Computed values

We ran DFT-r2SCAN on GdV2Ge2 (I4/mmm) and found that its density of states within about 0.2 eV of the Fermi level is 0.365 states/eV per atom, its spin polarisation near the Fermi level is 21.26 % and its largest spin moment on one atom is 6.864 μB.

We ran HSE06@PBE on HfCl<sub>4</sub> (hafnium(IV) chloride) (P2/c) (-0.5% uniaxial strain along [001]) and found that its computed band gap is 5.38 eV.

When a nanosheet of Bi<sub>3</sub>GaIn<sub>2</sub>S<sub>9</sub> is calculated with DFT-PBEsol (remark: doubtful), the ionization potential is 6.08 eV.

As measured, NiO (Fm-3m) has a volume of 9.12 Å³/atom (diffraction). When NiO (Fm-3m) is calculated with r2SCAN+rVV10 (remark: not the ground state), the volume is 9.1 Å³ per atom.

When C<sub>2</sub>TaV (P4/mmm) is calculated with optB86b-vdW, the volume is 10.2 Å³ per atom.

When CuSnO2 (P4mm) (-3.6% biaxial strain in the (001) plane, other dimensions held) is calculated with r2SCAN+D3(BJ) (remark: doubtful: it relaxed to a cell whose proportions differ from the given one's by over 8%), the density of states within about 0.2 eV of the Fermi level is 0.234 states/eV per atom, the mean Fermi velocity is 5.115 10⁵ m/s, the energy relative to the unstrained cell is 41.81 meV/atom and the mean in-plane stress, positive in tension is -11.62 GPa.

We ran rigid-ion Morse (force field) on MgO<sub>2</sub>Zn (Pmn2<sub>1</sub>) (+2% uniaxial strain along [010]) and found that its volume is 12.4 Å³ per atom.

When Al<sub>3</sub>RuTi<sub>2</sub> (I-4m2) (+2.4% biaxial strain in the (001) plane) is calculated with PET-OMat-S (machine-learned potential), the energy relative to the unstrained cell is 9.465 meV/atom and the mean in-plane stress, positive in tension is 3.869 GPa.

When MoOsTa<sub>2</sub> (Fm-3m) (-1.5% biaxial strain in the (001) plane) is calculated with DFT-PBEsol, the density of states within about 0.2 eV of the Fermi level is 0.286 states/eV per atom, the mean Fermi velocity is 5.080 10⁵ m/s, the energy relative to the unstrained cell is 13.52 meV/atom and the mean in-plane stress, positive in tension is -9.051 GPa.

We ran DFT-PBE on PtS<sub>4</sub>Sn (P3m1) and found that its mean electron effective mass is 0.55 electron masses.

When Na6CSe (P-6m2) (on the lattice of Na6CTe) is calculated with DFT-PBEsol, the mean distance to the nearest neighbour is 2.747 Å and the mean distance from the Se site to its 11 nearest neighbours is 3.295 Å.

When rock-salt columbium carbide (Fm-3m) (+0.8% biaxial strain in the (001) plane) is calculated with SevenNet-0 (machine-learned potential), the lowest optical phonon at the zone centre (negative if imaginary) is 352.9 cm⁻¹.

We ran GW (G₀W₀@PBEsol) on Ge<sub>2</sub>SbScTe<sub>5</sub> (P3m1) (+1.5% biaxial strain in the (0001) plane) and found that its computed smallest direct gap is 0.579 eV.

We ran TPSS on C<sub>2</sub>HfW (Fd-3m) (remark: doubtful: it includes the strain energy of another functional's geometry) and found that its formation energy is -0.56 eV per atom.

In experiments on unstrained SiC (P3m1), the volume is 10.34 Å³/atom (diffraction). We ran PET-MAD-S 1.6+D3(BJ) (machine-learned potential) on 33R-SiC (R3m) (-1% uniaxial strain along [1-100]) and found that its volume is 10.2 Å³ per atom.

Experimentally, CoFe (Pm-3m) has a saturation moment per atom of 2.4 μB (nearly complete atomic order). We ran DFT (LDA) on B2 CoFe and found that its net magnetic moment is 2.23 μB per atom.